Calculated properties

At the LDA level, WC-type molybdenum monocarbide shows an in-plane ρ_0 × λ (⊥ c) of 15.16 10⁻¹⁶ Ω m² and a bulk resistivity × MFP, c direction of 18.47 10⁻¹⁶ Ω m². At the PET-MAD-S 1.6+D3(BJ) (machine-learned potential) level, perovskite cesium cadmium fluoride (uniaxial strain ∥ [110]: +2%) shows a total energy per atom referenced to zero strain of 1.400 meV/atom and a stress along the uniaxial loading direction (positive for tension) of 1.293 GPa. According to CHGNet 0.3.0 (machine-learned potential), ordered Cd0.5Zn0.5Se in P3m1 has an average volume per atom of 27 Å³/atom. At the rSCAN level, PtCoB2 in Pmn21 shows a density of electronic states g(E) within roughly 0.2 eV on either side of the Fermi level of 0.381 states/eV per atom. Measurements on Ba0.5Sr0.5TiO3 (alloy, Pm-3m) find a smallest direct gap of 3.96 eV (film, optical transmittance). According to GLLB-SC, ordered Ba0.5Sr0.5TiO3 in P4/mmm has a calculated E_g^dir of 3.915 eV. At the revPBE level, In2AlGaO6 in R3 shows a reciprocal of the direction-averaged inverse hole effective mass of 1.736 mₑ. At the PBEsol level, HfSnO4 in Pnc2 shows a ΔH_f of -2.7 eV atom⁻¹. At the rSCAN level, SiCO4 in P2_1 shows an electron effective mass of 0.55 mₑ. At the PBEsol level, V3AlC2 in P6_3/mmc shows a ΔH_f of -0.6 eV atom⁻¹. At the PBE level, Pb2TiSnO6 in P4/mmm shows a crystallographic density D_x of 8.497 g/cc, a mean NN distance of 2.156 angstrom, a lattice parameter along the a axis of 4.054 angstrom, a c-axis length of 8.052 angstrom and an average Pb-site bond length (12 nearest neighbors) of 2.860 angstrom. At the PBEsol level, Sc2AlGaSiO8 in Cm ((010) in-plane biaxial strain of -1%) shows a longest center-to-vertex distance in the Sc coordination polyhedron of 2.065 angstrom and a strain perpendicular to the (010) plane of 0.566 %. At the LDA level, Th2N2Se in I4/mmm shows a static dielectric constant of 39. At the PBE+D3(BJ) level, ordered Ga0.75Al0.25P0.5As0.5 in Cm (uniaxial strain ∥ [001]: -0.75%) shows a total energy per atom referenced to zero strain of 0.446 meV/atom and a stress along the uniaxial loading direction (positive for tension) of -0.878 GPa. Measurements on InAs (F-43m) find a volume of 27.79 Å³/atom (diffraction). According to PET-OMAD-S (machine-learned potential), wurtzite InAs in P63mc has an average volume per atom of 28 Å³/atom. At the PET-OMat-S (machine-learned potential) level, ordered RuGe0.25Si0.75 in R3 shows an incompressibility of 187 GPa. According to LDA, ordered GaP0.5Sb0.5 in P-4m2 has an average volume per atom of 24 Å³/atom. According to SevenNet-l3i5 (machine-learned potential), MnFePtCo in Pmmm has a G_VRH of 73.93 GPa, a Hill-averaged Young's modulus of 196.7 GPa, a highest phonon frequency at q = 0 for the cell used in the calculation of 250.3 1/cm, a ν_H of 0.330, a polycrystalline longitudinal sound velocity of 4.914 km/s and a S-wave velocity of the polycrystalline material of 2.474 km/s. At the LDA level, WSeTe in P-6m2 (remark: doubtful) shows a reciprocal of the direction-averaged inverse hole effective mass of 0.595 mₑ. According to PBEsol, ordered LiCd0.5Zn0.5P in R3m ((0001) in-plane biaxial strain of -1%) (remark: doubtful) has a static dielectric constant of 16. At the r2SCAN level, hexagonal close-packed elemental silver ((0001) in-plane biaxial strain of +3%) shows a wavenumber of the lowest-lying optical phonon at the Brillouin zone centre (negative if imaginary) of 74.68 1/cm. At the PBE level, CuGaW2O8 in P2 (-3% uniaxial strain along [100]) shows a calculated bandgap energy of 0.5 eV. According to LDA, B2 IrAl (pressure: 6 GPa) (remark: doubtful) has a density of electronic states g(E) within roughly 0.2 eV on either side of the Fermi level of 0.244 states/eV per atom and an average Fermi velocity of 4.892 10⁵ m/s. According to r2SCAN+rVV10, MnPtAgPb in F-43m has a calculated bandgap energy of 0.0 eV. At the SevenNet-l3i5 (machine-learned potential) level, AuPtCd2Pb2 in F222 shows a wavenumber of the lowest-lying optical phonon at the Brillouin zone centre (negative if imaginary) of 24.88 1/cm. As measured, GaP (F-43m) has a volume of 20.24 Å³/atom (diffraction). According to PBEsol, zinc-blende GaP in F-43m has an average volume per atom of 21 Å³/atom. At the MACE-MPA-0 (machine-learned potential) level, Co5Cu in P-3m1 (-1.6% biaxial strain in the (0001) plane) shows an average volume per atom of 11 Å³/atom. According to PBE, ordered Ni3Ge0.5Si0.5 in P4/mmm (under uniaxial strain of +2% in the [001] direction, other dimensions fixed) (remark: doubtful) has a density of electronic states g(E) within roughly 0.2 eV on either side of the Fermi level of 0.499 states/eV per atom. At the PBEsol level, Fe3Co3Ni2 in Pmmm shows an average volume per atom of 11 Å³/atom. According to optB88-vdW, HfSSe in P3m1 ((0001) in-plane biaxial strain of -1.2%) has a calculated E_g^dir of 1.539 eV. According to revPBE, FeN (iron mononitride) in I4/mmm has a net spin moment of 0.0 Bohr magnetons per atom. According to r2SCAN, KMoIn2F6 in Fm-3m has a highest spin moment of any atom of 2.560 Bohr magnetons. At the optB88-vdW level, ordered Hf0.5Zr0.5Se1.5Te0.5 in P3m1 shows a density of electronic states g(E) within roughly 0.2 eV on either side of the Fermi level of 0.173 states/eV per atom.